Calculated properties

GGA-PBEsol gives wurtzite InN (space group P63mc) (remark: doubtful) a C44 of 46.74 GPa, a Hill-averaged Poisson ratio of 0.327, a Vickers hardness (empirical model) of 7.974 GPa, a speed of sound (longitudinal, polycrystalline) of 5.456 km/s, a polycrystalline shear wave velocity of 2.766 km/s and a Debye temperature (elastic) of 370.2 K. Experimentally, InN (P63mc) has a nanoindentation hardness of 8.8 GPa (295 K, nanoindentation on the basal faces) and a Debye temperature of 660 K (298 K). Experimentally, InN (P63mc) has a C44 of 55 GPa (film, grazing-incidence inelastic x-ray scattering). GGA-PBE gives TiAs (space group No. 225) (-1.5% biaxial strain in the (001) plane) a theoretical energy gap of 0.00 eV. In experiments on unstrained TiAs (P63/mmc), the band gap is 0 eV (metallic, no gap). GW (G0W0@PBE) gives TiO2 (space group No. 136) (on the lattice of GeO2) a theoretical smallest valence-to-conduction band gap at the same k-point of 3.482 eV. Experimentally, unstrained TiO2 (rutile, P42/mnm) has a smallest direct gap of 3.2 eV. rVV10 gives 1T-CrTe2 (space group No. 164) a volume of 26.7 Å3/atom. r²SCAN predicts that Ti3CoSi4 (space group No. 47) (at 16 GPa) has a theoretical energy gap of 0.00 eV. PET-OMat-S (machine-learned potential) predicts that Cd2Hg2ZnSe5 (space group No. 44) has a bulk elastic modulus of 45 GPa. MS2 gives Y2Sc2GaN5 (space group No. 160) a theoretical energy gap of 0.65 eV. GGA-PBE predicts that WGeSi (space group No. 107) (-2% biaxial strain in the (001) plane) has a unit cell dimension a of 3.221 Å, a c-axis length of 8.163 Å, a D_calc of 11.16 g cm⁻³, a mean distance to the closest neighbouring atom of 2.633 Å, a shortest Ge–neighbor distance in the first coordination shell of 2.668 Å and a distance from germanium to the furthest atom in its first coordination sphere of 2.691 Å. GFN1-xTB (tight binding) predicts that GaAs (space group No. 194) (at 1.5 GPa) has a bulk elastic modulus of 36 GPa. When GaAs (F-43m) is measured, the bulk modulus is 78 GPa (single crystal, undoped, ultrasound). HSE gives BaS (space group No. 194) (started as NiAs type) a theoretical smallest valence-to-conduction band gap at the same k-point of 3.272 eV. Experiment gives BaS (phase not stated) a smallest direct gap of 3.94 eV (2 K, at X). GGA-PBE gives tetragonal WSi2 (space group No. 139) (+2% biaxial strain in the (001) plane) a volume of 14.1 Å3/atom. Experiment gives unstrained WSi2 (I4/mmm) a volume of 13.48 Å³/atom (diffraction). MACE-MPA-0 (machine-learned potential) gives Cu2ZnSnSe4 (space group No. 121) (at 8 GPa) a volume of 21.5 Å3/atom. Experiment gives Cu2ZnSnSe4 (I-42m) at ambient pressure a volume of 22.93 Å³/atom (diffraction).